First-principles data

4H-CdI2, freestanding sheet, 3-layer-thick film / PBE+D3(BJ) / calculated smallest direct gap 2.441 eV; vs observed: CdI2 (P63mc): smallest direct gap 3.8 eV (at an unstated temperature, by optical reflectivity, on a single crystal)
Ga3Al2As3Sb2 (R3m), (11-20) surface, slab thickness = 4.1 Å / PBE+D3(BJ) (remark: doubtful: it includes the strain energy of another functional's geometry) / surface energy 0.65 J/m²
KNi2Se2 (I4/mmm) / PBEsol / density of states within about 0.2 eV of the Fermi level 1.085 states/eV per atom
Cd2Zn2S3Se (P3m1), substitutional Li impurity at the Cd site (next to 1 S and 3 Se), 1/8 substitution / HSE06 / calculated widest gap near the Fermi level 2.116 eV / calculated gap between filled and empty levels 0.000 eV
Ge2AsP, freestanding sheet / RPBE (remark: doubtful) / electron affinity 3.80 eV
ZnCr2O2Se2 (Cm), neutral Cr vacancy (site 2 of 3), 28-atom cell / PBEsol / mean outward shift of the defect site's first shell of neighbours 0.267 Å / largest shift of a host atom 1.067 Å
MnRuP2 (Pmn21), (100) surface, 4.4 Å film / PBEsol (remark: doubtful) / calculated band gap 0.00 eV
Zn3Ga2GeO8 (Cm) / SevenNet-0 (machine-learned potential) / formation energy -1.61 eV per atom
Si, substitutional Al, 1/32 substitution / SevenNet-l3i5 (machine-learned potential) / substitution energy 0.25 eV
Mg3Cd (Pm-3m), (111) surface, slab thickness = 10.0 Å / SevenNet-0 (machine-learned potential) / surface energy 0.48 J/m²
o-ZrRuP, (001) surface, slab thickness = 7.3 Å / r2SCAN+rVV10 / density of states within about 0.2 eV of the Fermi level 0.797 states/eV per atom
AuCu5 (P2/m), (001) surface, 6.4 Å film / PBE / work function 4.80 eV
In5P3As2 (R3m), (11-20) surface, slab thickness = 8.4 Å / PBEsol / surface energy 0.59 J/m²
In3GaO6 (R3) / PBEsol / density 7.092 g/cm³ / mean distance to the nearest neighbour 2.050 Å / lattice constant a 5.393 Å / lattice constant c 14.23 Å / mean distance from Ga to its 6 nearest neighbours 2.027 Å / mean distance from In to its 6 nearest neighbours 2.193 Å
YInSi2O7 (C2) / PBEsol / bulk modulus 147 GPa
Na3LiH4 (Pm-3m) / PBEsol / bulk modulus 27 GPa
Ta2W2Mo (Cm), (010) surface, slab thickness = 6.7 Å / PBEsol / surface energy 3.28 J/m²
HfWTi2O8 (Pm), substitutional Ta impurity at the Ti site (site 1 of 2), 1/8 substitution / PBEsol / substitution energy 0.95 eV
Zn6SSe5 (Cm), (010) surface, slab thickness = 18.1 Å / PET-OMAD-S (machine-learned potential) / surface energy 0.39 J/m²
TiN (I4/mmm), under +0.75% of biaxial strain in the (001) plane / r²SCAN / density of states within about 0.4 eV of the Fermi level 0.412 states/eV per atom
B2 CoAl (Pm-3m), (110) surface, slab thickness = 12.1 Å / SevenNet-0 (machine-learned potential) / surface energy 1.99 J/m²
Cu2STe (P4mm), freestanding sheet, 2-layer-thick film / PBE+D3(BJ) / density of states within about 0.2 eV of the Fermi level 0.655 states/eV per atom
AlBP2 (P-4m2) / PBEsol / highest zone-centre vibration of the computed cell 665.6 cm⁻¹
Au3AgIn (P3m1), (11-20) surface, 9.2 Å film / PBE+D3(BJ) (remark: doubtful) / density of states within about 0.2 eV of the Fermi level 0.367 states/eV per atom